crystal & symmetry & system & experimental value & method & remark & result \\
\hline
ScBiAl$_2$O$_6$ & #146 & biaxially strained by +3% in the (0001) plane & - & DFT (r2SCAN) & - & hole mass (harmonic mean over directions) 1.611 m_e; energy relative to the unstrained cell 25.41 meV/atom; mean in-plane stress, positive in tension 12.86 GPa \\
CdZnSeTe & R3m & -1.6% biaxial strain in the (0001) plane & - & PET-MAD-S 1.6 (machine-learned potential) & - & volume 28 Å³ per atom \\
InGa3PAs3 & Pmm2 & - & - & DFT-PBE & - & volume 24 Å³ per atom \\
InFeO$_3$ & #194 & biaxially strained by -2% in the (0001) plane & unstrained InFeO3 (P63/mmc): volume 11.67 Å³/atom (296 K, diffraction) & DFT-PBEsol & - & volume 11 Å³ per atom \\
InAlSb$_2$ & #156 & -1% axial strain in the [11$\bar{2}$0] direction & - & GW (G₀W₀@PBE) & - & calculated smallest direct gap 0.904 eV \\
CdZnTe2 & P3m1 & - & - & DFT-PBEsol & - & lowest optical phonon at the zone centre (negative if imaginary) 30.84 cm⁻¹ \\
BaFe$_2$HfO$_6$ & #146 & - & - & DFT-PBE & - & energy of formation -2.2 eV per atom \\
TiCrS$_4$ & #187 & - & - & rVV10 & doubtful & density 3.474 g/cm³; mean distance to the nearest neighbour 2.389 Å; lattice constant a 3.228 Å; lattice constant c 12.08 Å; mean distance from the Ti site to its 6 nearest neighbours 2.422 Å \\
beta-Sn3N4 & P63/m & - & Sn3N4 (γ, spinel, Fd-3m): shear modulus 64 GPa (nanoindentation) & DFT (LDA) & - & hole mass (harmonic mean over directions) 3.508 m_e; shear modulus (Hill average) 43.77 GPa; Young's modulus (Hill average) 118.0 GPa; elastic constant C11 178.4 GPa; elastic constant C12 120.2 GPa \\
Sc$_2$FeAlO$_6$ & #225 & - & - & DFT-PBE & - & energy of formation -2.3 eV per atom \\
Zr$_3$SnS$_8$ & #44 & with the lattice vectors of Mo$_3$SnS$_8$ & - & optB86b-vdW & - & density of states within about 0.4 eV of the Fermi level 0.298 states/eV per atom \\
Ba$_2$TiVS$_6$ & #164 & - & - & DFT-PBEsol & - & lattice constant a 6.661 Å; lattice constant c 5.574 Å; density 4.386 g/cm³; mean distance to the nearest neighbour 2.562 Å \\
LiSbS$_2$ & #47 & under 4 GPa pressure & - & DFT (LDA) & - & density of states within about 0.2 eV of the Fermi level 0.436 states/eV per atom; mean Fermi velocity 4.940 10⁵ m/s \\
Lu4Ti3O12 & R-3 & -3% biaxial strain in the (0001) plane, other dimensions held & - & mBJ & doubtful & mean electron mass 2.50 electron masses \\
CdMnS$_2$ & #8 & - & Mn0.5Cd0.5S (alloy): optical gap 2.24 eV (powder, direct-gap plot, (αhν)^2, diffuse reflectance Tauc plot) & rSCAN & - & calculated band gap 1.7 eV \\
NiAs-type AuSn & - & - & volume 22.35 Å³/atom (diffraction) & DFT (r2SCAN) & - & volume 23 Å³ per atom \\
BaCr$_2$As$_2$ & #139 & - & ordered moment 1.88 μB (ThCr2Si2 type tetragonal, for Cr, 2 K, powder neutron diffraction) & optB88-vdW & - & density of states within about 0.2 eV of the Fermi level 0.730 states/eV per atom; largest spin moment on one atom 2.576 μB \\
Ga$_5$AlP$_6$ & #21 & biaxially strained by +2.4% in the (001) plane & - & GLLB-SC & - & hole mass (harmonic mean over directions) 0.269 m_e \\
Sc2YAlN4 & Cm & - & - & GW (G₀W₀@PBEsol) & - & calculated smallest direct gap 2.370 eV \\
Pb$_2$OS & #166 & - & - & MACE-MPA-0 (machine-learned potential) & - & lowest optical phonon at the zone centre (negative if imaginary) -124.0 cm⁻¹ \\
cubic K$_2$SiF$_6$ & #225 & uniaxial [001] strain of +1.6%, laterally clamped & unstrained K2SiF6 (Fm-3m): optical gap 9.6 eV (powder, 7.3 K, exciton peak in synchrotron VUV luminescence excitation spectrum) & BLYP & - & calculated smallest direct gap 7.184 eV \\
zincblende AlP & - & - & smallest direct gap 3.62 eV (zincblende, 298 K) & hybrid DFT (HSE06) & - & calculated smallest direct gap 4.340 eV \\
Ge$_3$Si$_3$N$_8$ & #6 & - & - & PBE0@PBE & - & calculated band gap 5.5 eV \\
tetragonal BiOBr & #129 & - & volume 20.64 Å³/atom (diffraction) & PBE+D3(BJ) & - & volume 21 Å³ per atom \\
MgZnO$_2$ & #156 & ordered, space group P3m1, 33% unlike pairs & - & rigid-ion Morse (force field) & - & energy relative to the P3m1 order with 17% unlike pairs -0.166 meV/atom \\
CoPtPdMn & #47 & -2.4% axial strain in the [010] direction & - & DFT-PBE & - & volume 14 Å³ per atom \\
Al3PAs2 & I-4m2 & - & - & DFT-PBEsol & - & calculated band gap 1.4 eV \\
CdMgSSe & P3m1 & - & - & MACE-MPA-0 (machine-learned potential) & - & shear modulus (Hill average) 15.50 GPa; Young's modulus (Hill average) 41.85 GPa; elastic constant C11 68.77 GPa; elastic constant C12 39.46 GPa; elastic constant C13 32.03 GPa; elastic constant C33 73.26 GPa \\
Zr2Si3O10 & C2 & - & - & DFT (r2SCAN) & - & calculated band gap 5.8 eV \\
GaBAs2 & R3m & +3% biaxial strain in the (0001) plane & - & PET-OMAD-S (machine-learned potential) & - & energy relative to the unstrained cell 17.07 meV/atom; mean in-plane stress, positive in tension 4.904 GPa \\
ZrTiSi$_2$ & #65 & - & - & LDA (VWN) & - & density of states within about 0.2 eV of the Fermi level 0.558 states/eV per atom \\
Cu2CdSnO4 & P-3m1 & +2.4% biaxial strain in the (0001) plane & - & PET-OMat-S (machine-learned potential) & - & energy relative to the unstrained cell 6.367 meV/atom; mean in-plane stress, positive in tension 2.750 GPa \\